* zinc blende GaN (F-43m, No. 216): DFT (LDA) hole effective mass (harmonic mean over directions) 0.352 m₀ [lab value: GaN (P63mc): hole mass 0.6 m_e (300 K)]
* SnMoS$_{2}$Se$_{2}$ (P3m1, No. 156): PBE+D3(BJ) electronic density of states near the Fermi level (within about 0.2 eV) 0.247 states/eV per atom
* Cs$_{3}$Ag$_{3}$Bi$_{2}$ (P-6m2, No. 187): DFT-r2SCAN density 5.678 g/cm^3, mean nearest-neighbour distance 3.286 Å, cell length a 5.814 Å, lattice parameter c 11.39 Å, Cs-site bond distance averaged over the first neighbor shell 3.818 Å
* SnPd$_{4}$Te$_{5}$Se$_{5}$ (P3m1, No. 156): vdW-DF-cx electronic density of states near the Fermi level (within about 0.4 eV) 0.502 states/eV per atom
* monoclinic HfO2 (P21/c): HSE06@PBE calculated band gap 5.89 eV [lab value: band gap 6.0 eV (monoclinic, approximate)]
* BaCa$_{2}$F$_{6}$ (P-3m1, No. 164), 17% unlike-species pairs, P3m1 ordering: DFT-PBEsol cell volume per atom 15.3 Å³ per atom
* LiC (Immm), +2.4% biaxial strain in the (001) plane, other dimensions held: DFT-PBEsol mean nearest-neighbour distance 1.744 Å, shortest bond length from C to its first coordination sphere 1.262 Å, longest center-to-vertex distance in the C coordination polyhedron 1.262 Å
* TiSiTe, sheet: WC calculated band gap 0.00 eV
* CoBi (P6$_{3}$/mmc, No. 194): PET-OMat-S (machine-learned potential) ΔH$_{f}$ 0.24 eV atom⁻¹
* Mn$_{2}$NCl (P-4m2, No. 115): DFT-PBEsol magnetic moment 1.27 Bohr magnetons per atom
* ZrGeSi$_{2}$O$_{8}$ (C2/m, No. 12): DFT-PBE electron effective mass m* 0.90 m₀
* Zn$_{2}$GaAl$_{3}$O$_{8}$ (Cm, No. 8), uniaxially strained by -1% along [001]: DFT-PBE (remark: doubtful) hole effective mass (harmonic mean over directions) 1.501 m₀
* demicheleite-(Cl) (BiSCl) (Pnma, No. 62), (001) in-plane biaxial strain of +1.5%: r2SCAN+D4 calculated lowest direct band-gap energy E$_{dir}$ 2.113 eV [lab value: unstrained BiSCl (Pnma): band gap 1.89 eV (experimental value quoted from Springer Materials)]
* SrBi$_{3}$ (Pm-3m, No. 221), at the lattice parameters of CaBi$_{3}$: DFT-PBE (remark: doubtful) electronic density of states near the Fermi level (within about 0.2 eV) 0.470 states/eV per atom, average Fermi velocity 9.453 10⁵ m/s
* BaSrHfTiO$_{6}$ (P4/nmm, No. 129), (001) in-plane biaxial strain of -1.5%: DFT-r2SCAN (remark: doubtful) electron effective mass m* 0.70 m₀
* Mo$_{3}$Ru$_{3}$Ge$_{2}$Si (P-6, No. 174): DFT-PBE calculated band gap 0.00 eV